Calculated properties

According to PET-OMat-S (machine-learned potential), Ru3PtPdNi intermetallic (#25) has an incompressibility of 244 GPa.
According to DFT-PBEsol, nickel indium antimonide (Ni2InSb) (#31) has a longest In–X distance (X = first-shell neighbor) of 2.804 angstrom.
At the BLYP level, barium lead zirconium oxide (Ba4PbZr5O15) (#65) shows a calculated band gap Eg of 3.21 eV.
At the DFT-PBEsol level, Ni3Al4 intermetallic (#8) shows a mass density of 5.231 g/cm3, a mean NN distance of 2.416 angstrom, an a-axis length of 8.710 angstrom, a b lattice parameter of 2.777 angstrom, a length of lattice vector c of 7.455 angstrom and a cell angle beta (conventional cell) of 90.61 degrees.
At the rSCAN level, baddeleyite-type hafnium oxide (ε_biax = -1.5% in the (001) plane) shows a calculated minimum direct band gap of 4.731 eV. In experiments on unstrained HfO2 (monoclinic, P21/c), the smallest direct gap is 5.61 eV (powder, 300 K, diffuse reflectance).
At the DFT-PBEsol level, ordered InAs0.75Sb0.25 (#38) (ε_biax = -3% in the (001) plane) shows a total energy per atom referenced to zero strain of 12.33 meV atom⁻¹ and a mean in-plane stress (negative in compression) of -2.268 GPa.
At the DFT (LDA) level, wurtzite magnesium sulfide (#186) shows a calculated minimum direct band gap of 3.195 eV.
According to DFT-PBEsol, titanium molybdenum nitride (TiMoN2) (#164) (in the ZrMoN2 lattice) has a Fermi-surface average of vF of 3.319 10⁵ m/s.